A barium substitutional on strontium (10-fold site) in Sr4OCl6 (space group P6_3mc) (substitution level 1/16) was studied in GGA-PBEsol, where its computed widest gap near the Fermi level equals 4.604 eV and its computed gap between filled and empty levels equals 4.604 eV.
Within r²SCANh, a neutral vacant sulfur site (next to 1 Hg and 3 Zn) in HgZnS2 (space group R3m) (supercell of 28 atoms) is found to have a computed widest gap near the Fermi level of 1.794 eV and a computed gap between filled and empty levels of 1.794 eV.
BaBAsO5 (space group P3_121) was studied in r2SCAN meta-GGA, where its computed widest gap near the Fermi level equals 4.580 eV and its computed gap between filled and empty levels equals 4.580 eV.
PbZnS2 (space group P3m1) was studied in DD-RSH-CAM, where its computed widest gap near the Fermi level equals 1.000 eV and its computed gap between filled and empty levels equals 1.000 eV.
Within GGA-PBEsol, a phosphorus substitutional on oxygen (2-fold site) in InSeO3F (space group P2_1/m) (substitution level 1/12) (remark: doubtful) is found to have a computed widest gap near the Fermi level of 1.155 eV.
A neutral S vacancy (next to 3 Sb and 3 Sr) in Sr3Sb2S4Te2 (space group R-3m) (33-atom cell) was studied in HSEsol, where its computed widest gap near the Fermi level equals 0.645 eV and its computed gap between filled and empty levels equals 0.645 eV.
Neutral interstitial arsenic in Al6P4AsSb (space group Pm) (supercell of 48 atoms) was studied in GGA-PBEsol, where its computed widest gap near the Fermi level equals 0.624 eV and its computed gap between filled and empty levels equals 0.000 eV.
Within GGA-PBEsol, a chlorine substitutional on selenium (site 1 of 5) in Hf3ZrS3Se5 (space group P1) (substitution level 1/10) is found to have a computed widest gap near the Fermi level of 0.395 eV and a computed gap between filled and empty levels of 0.000 eV.
Within CAM-B3LYP, a magnesium substitutional on gallium (site 1 of 2) in GaSe (space group P-6m2) (substitution level 1/16) is found to have a computed widest gap near the Fermi level of 1.940 eV and a computed gap between filled and empty levels of 0.000 eV. As measured, undoped GaSe (P-6m2) has a band gap of 2.0 eV (300 K).
Within r²SCANh, Ag2HgGeSSe3 (space group Cm) is found to have a computed widest gap near the Fermi level of 0.726 eV and a computed gap between filled and empty levels of 0.726 eV.
A gold substitutional on magnesium (site 2 of 2) in MgHgS2 (space group Cm) (substitution level 1/8) was studied in GGA-PBEsol (remark: doubtful), where its computed widest gap near the Fermi level equals 0.594 eV.
Neutral phosphorus on the silicon site in chalcopyrite CdSiP2 (supercell of 40 atoms) was studied in DD-r²SCANH (remark: doubtful: the run may have ended in a false, metastable or unconverged electronic or spin state), where its computed widest gap near the Fermi level equals 1.752 eV, its computed gap between filled and empty levels equals 0.000 eV, its net spin moment of the cell equals 0.245 μB and its largest spin moment on one atom equals 0.030 μB. Experiment gives undoped CdSiP2 (chalcopyrite, I-42d) a band gap of 2.2 eV (298 K).
Within B1WC, an indium substitutional on tin in Sr2SnO4 (space group Cmce) (substitution level 1/4) is found to have a computed widest gap near the Fermi level of 3.440 eV, a computed gap between filled and empty levels of 0.000 eV, a net spin moment of the cell of 1 μB and a largest spin moment on one atom of 0.188 μB. Experimentally, undoped Sr2SnO4 (Cmce) has an optical gap of 4.6 eV (roughly, at an unstated temperature, by optical absorption).
Within MGGAC, Cl substituting for N in AgBC4N4 (space group P-43m) (1 in 16) (remark: doubtful) is found to have a computed widest gap near the Fermi level of 1.905 eV.
Within M11, a rhodium substitutional on germanium in β-Ge3N4 (space group P6_3/m) (substitution level 1/18) is found to have a computed widest gap near the Fermi level of 7.436 eV, a computed gap between filled and empty levels of 7.436 eV, a net spin moment of the cell of 1 μB and a largest spin moment on one atom of 0.590 μB.
Sb substituting for Sn in SnPtO4 (space group P2/m) (1 in 4) was studied in HSE06 hybrid DFT, where its computed widest gap near the Fermi level equals 0.798 eV and its computed gap between filled and empty levels equals 0.000 eV.
A nickel substitutional on lithium (site 1 of 3) in β-Li3TaO4 (substitution level 1/12) was studied in vdW-DF (remark: doubtful), where its computed widest gap near the Fermi level equals 0.723 eV. In the lab, undoped Li3TaO4 (C2/c) shows a smallest direct gap of 4.85 eV (diffuse reflectance).
In2TeSe (space group P-6m2) was studied in sX-LDA, where its computed widest gap near the Fermi level equals 0.378 eV and its computed gap between filled and empty levels equals 0.378 eV.
Within MVS, Mg3Cd5S6Se2 (space group Cm) is found to have a computed widest gap near the Fermi level of 2.613 eV and a computed gap between filled and empty levels of 2.613 eV.
Within HISS, neutral interstitial gallium in NbGaF6 (space group P312) (supercell of 24 atoms) is found to have a computed widest gap near the Fermi level of 2.495 eV, a computed gap between filled and empty levels of 0.278 eV and a net spin moment of the cell of 1 μB.
TiSi4C5 (space group Cm) was studied in HSE06 hybrid DFT, where its computed widest gap near the Fermi level equals 2.258 eV and its computed gap between filled and empty levels equals 2.258 eV.
A neutral vacant selenium site (next to 3 W) in W3MoSe6Te2 (space group Imm2) (supercell of 24 atoms) was studied in HSE06 hybrid DFT, where its computed widest gap near the Fermi level equals 0.892 eV and its computed gap between filled and empty levels equals 0.892 eV.
Mg2Zn3Se2Te3 (space group Cm) was studied in HSE06 hybrid DFT, where its computed widest gap near the Fermi level equals 1.625 eV and its computed gap between filled and empty levels equals 1.625 eV.
rock-salt PbSe (space group Fm-3m) was studied in SOGGA11-X, where its computed widest gap near the Fermi level equals 2.240 eV and its computed gap between filled and empty levels equals 2.240 eV. In the lab, it shows a band gap of 0.27 eV (powder, diffuse reflectance).